| compound | symmetry | case | method | remark | result | experimental value |
|---|---|---|---|---|---|---|
| α-germanium(II) selenide | Pnma | 2D sheet, 5 layers thick | HSE06 | - | EA 3.58 eV | GeSe (Pnma): electron affinity 4.27 eV (ionisation energy less the band gap) |
| ordered Sn0.25Ge0.75Se0.25S0.25Te0.5 | Pm | - | PBE | - | Voigt–Reuss–Hill shear modulus 16.24 GPa; aggregate Young's modulus Y (VRH) 40.15 GPa; maximum zone-centre phonon frequency ω_max of the modelled cell 272.0 cm^-1; excess enthalpy over a mechanical mixture of Pm SnGe3Se2Te2 and Pm SnGe3S2Te2 1.149 meV atom⁻¹; ν_VRH 0.236; longitudinal wave speed c_L in a polycrystal 2.936 km/s | - |
| ordered GaTe0.5Se0.5 | R3m | 2D sheet, 2 layers thick | rev-vdW-DF2 | doubtful | ionisation energy 4.99 eV | - |
| Al2MnCu | P4/mmm | (110) surface, 7.9 Å thick film | r2SCAN | - | work function φ 4.68 eV | - |
| Au2Cu | P-3m1 | (0001) surface, 13.4 Å film | PBE | - | work function φ 4.83 eV | - |
| chalcopyrite zinc germanium diarsenide | - | - | r2SCAN | - | maximum zone-centre phonon frequency ω_max of the modelled cell 275.0 cm^-1 | - |
| indium monoantimonide-I | - | neutral In interstitial (In_{i}), simulation box of 32 atoms | PBE | - | calculated HOMO-LUMO gap 0.000 eV | - |
| Ga3PAs2 | P63mc | (10-10) surface, 10.2 Å film | PBE+D3 | - | EA 3.88 eV | - |
| NbW | Cmmm | (010) surface, 6.8 Å film | PBEsol | - | work function φ 4.77 eV | - |
| Cd4Zn2Te5S | P1 | - | LDA | - | excess enthalpy over a mechanical mixture of C2 Cd2ZnTe3 and C2 Cd2ZnS3 13.03 meV atom⁻¹ | - |
| MoH | P42/mmc | F-on-H substitution (FH), 6.25% F doping | PBE | - | density of electronic states g(E) within roughly 0.4 eV on either side of the Fermi level 0.585 states/eV per atom | - |
| In2GaN3 | C2/m | +2.25% in-plane biaxial strain, (10-10)-oriented (pseudocubic {211}) | LDA | - | length of lattice vector a 5.378 angstrom; b-axis lattice constant 3.234 angstrom; unit cell dimension c 7.956 angstrom | - |
| antimony(III) selenide | Pnma | 2D sheet, 1L | PET-OMat-S+D3(BJ) (machine-learned potential) | - | cleavage energy E_cl 0.53 J/m^2 | - |
| ε-Au3In | - | (100) surface, 9.4 Å thick film | LDA | - | density of electronic states g(E) within roughly 0.2 eV on either side of the Fermi level 0.401 states/eV per atom | - |
| TiGeSb | P4/nmm | (100) surface, 5.5 Å film | PBEsol | - | mean nearest-neighbour distance 2.713 angstrom; z_max − z_min of the slab's atomic positions 3.768 angstrom; shortest nearest-neighbor distance 2.628 angstrom | - |
| YAgF4 | R-3m | (11-20) surface, 6.0 Å thick film | PBE | - | ionisation energy 6.76 eV | - |